Simulation summary

| compound | space group | system | theory | calculated band-gap energy [eV] | experiment |
|---|---|---|---|---|---|
| GeSiO4 | No. 65 | +3% biaxial strain in the (001) plane, other dimensions held | HSE06@PBE | 4.4 | - |
| wurtzite SiC | - | -0.75% biaxial strain in the (10-10) plane | TPSS | 2.3 | unstrained SiC (2H, P63mc): band gap 3.3 eV (indirect) |
| AlRbSiO4 | No. 173 | +1.5% uniaxial strain along [11-20] | HSE06@PBE | 6.2 | - |
| manganese bromide MnBr2 | - | sheet, +1.5% biaxial strain in its plane | r2SCAN0 | 5.8 | - |
| indium aluminum nitride In5AlN6 | No. 25 | - | B3LYP | 1.2 | - |
| strontium hafnium oxide SrHfO3 | No. 160 | at 10 GPa | PBE | 3.9 | SrHfO3 (cubic perovskite, Pm-3m) at ambient pressure: band gap 6.1 eV |
| indium gallium telluride InGa3Te4 | No. 156 | - | SCAN | 0.6 | - |
| Sr-Ga-In compound SrGa2In2 | No. 44 | -0.8% biaxial strain in the (010) plane | PBE+D3(BJ) | 0.0 | - |
| cubic Rb2SiF6 | No. 225 | +0.5% uniaxial strain along [001] | HSE06 | 9.1 | - |
| 1T-SnSe2 | - | - | GW (G₀W₀@PBEsol) | 0.8 | band gap 1.0 eV (CdI2 type (C6), indirect) |
| Ge5SiN8 | No. 82 | -4.5% biaxial strain in the (100) plane | HSE06@PBE | 3.8 | - |
| scandium silver titanium oxide ScAgTi2O6 | No. 121 | - | mBJ | 1.7 | - |
| Al2AsP | No. 115 | +1.5% uniaxial strain along [001] | LDA | 1.0 | - |
| Mg14SnSb | Amm2 | -0.8% biaxial strain in the (001) plane | PBEsol | 0.0 | - |
| indium aluminum oxide In3AlO6 | No. 146 | -2.4% uniaxial strain along [0001] | GW (G₀W₀@PBE) | 2.9 | - |
| w-BN | - | - | GW (G₀W₀@PBEsol) | 6.7 | BN (phase not stated): band gap 5.8 eV (298 K) |
| Mo2O3S3 | No. 35 | - | HSE06 | 0.0 | - |
| GeSi3O8 | No. 5 | - | HSE06@PBE | 6.7 | - |
| Mo3TaS5Se3 | No. 6 | +1.5% uniaxial strain along [001], other dimensions held | r2SCAN | 0.0 | - |
| niobium tungsten molybdenum carbide NbW4MoC6 | No. 187 | -2% biaxial strain in the (0001) plane | PBEsol | 0.0 | - |
| strontium zirconium titanium oxide Sr2ZrTiO6 | No. 25 | on the lattice of Ba2ZrTiO6 | PBE | 2.5 | - |
| cerium tin sulfide Ce2SnS5 | No. 55 | - | r2SCAN | 0.0 | - |
| chromium tungsten molybdenum nitride Cr2WMoN4 | No. 8 | +1.2% biaxial strain in the (100) plane | PBE | 0.0 | - |
| cubic perovskite TiBaO3 | - | - | GW (G₀W₀@LDA) | 3.0 | band gap 3.41 eV (thermal gap from high-temperature equilibrium conductivity (above 600 C), conductivity minimum vs PO2) |
| tin oxide SnO2 | No. 227 | - | PBEsol | 1.9 | SnO2 (P42/mnm): band gap 3.6 eV (bulk) |
| Ge2HfSnO6 | P4/m | - | PBEsol | 1.6 | - |
| SnO | Pmn21 | at 3 GPa | SCAN | 1.5 | SnO (P4/nmm) at ambient pressure: band gap 0.7 eV |
| B3 AlP | - | +0.8% biaxial strain in the (110) plane | GW (G₀W₀@LDA) | 2.3 | unstrained AlP (sphalerite, F-43m): band gap 2.5 eV (298 K) |
| tin silicide SnSi3 | No. 160 | - | HSE06@PBE | 0.6 | - |
| Mg2Cd2HgSe5 | P3m1 | - | HSE06@PBE | 1.0 | - |
| tungsten molybdenum sulfide WMoS6 | No. 51 | - | PBE | 0.0 | - |
| Ni2Ge | P63/mmc | at 6 GPa | PBEsol | 0.0 | - |